* MgCu2SnSe4 in P-42m: LAK (remark: doubtful: the gap is so narrow that the bands may be crossed or inverted) calculated direct band gap 0.249 eV
* NiAs-type MgSe: r2SCAN calculated direct band gap 3.261 eV [lab value: MgSe (zinc blende, F-43m): band gap 4.05 eV (300 K)]
* rhombohedral Be3MgS2Te2 in R3m, rhombohedral: OFR2 calculated direct band gap 1.176 eV
* trigonal AgF6KZr in P312, trigonal: PBEsol calculated direct band gap 3.334 eV
* tetragonal ordered MgS0.8Te0.2 in I-4m2, tetragonal: HSE06 calculated direct band gap 2.836 eV, hole conductivity effective mass (directional harmonic mean) 0.593 mₑ
* trigonal PtS4Se2Sn2 in P3m1, trigonal: LDA (VWN) calculated direct band gap 1.266 eV
* dehydroxylated pyrophyllite (Al2O11Si4) in P-1, triclinic, -0.75% uniaxial strain along [010]: HSE06+D3(BJ) calculated direct band gap 6.182 eV, energy difference ΔE with respect to the unstrained lattice 0.353 meV/atom, applied uniaxial stress (σ > 0 for tension) -1.189 GPa
* AgAuCuTaTe4 in P222: HISS calculated direct band gap 2.324 eV, hole conductivity effective mass (directional harmonic mean) 0.449 mₑ
* rhombohedral Pb2Se3Te2Zn3 in R3m, rhombohedral: vdW-DF-cx calculated direct band gap 0.656 eV
* rhombohedral GaLaO3 in R-3c, rhombohedral: B1WC calculated direct band gap 5.351 eV [lab value: GaLaO3 (Pnma): band gap 4.4 eV]
* rhombohedral CGe3Si3Zr in R3m, rhombohedral: HSE06 (remark: doubtful) calculated direct band gap 1.701 eV
* tetragonal ordered Mg0.5Zn0.5O in P4/nmm, tetragonal: HSE06 calculated direct band gap 4.743 eV [lab value: Mg0.5Zn0.5O (alloy, P63mc): band gap 4.5 eV (film)]
* tetragonal CGa2O in P-4m2, tetragonal, on the lattice of Al2CO: HSE06 calculated direct band gap 2.162 eV
* InGa2AlSb4 in I-42m: r2SCAN calculated direct band gap 0.508 eV
* LiAlS2 in I-42d: QSGW calculated direct band gap 5.731 eV
* tetragonal Bi2Ca2SSr2 in I4/mmm, tetragonal, -3% uniaxial strain along [001]: GW (G0W0@HSE06) calculated direct band gap 1.316 eV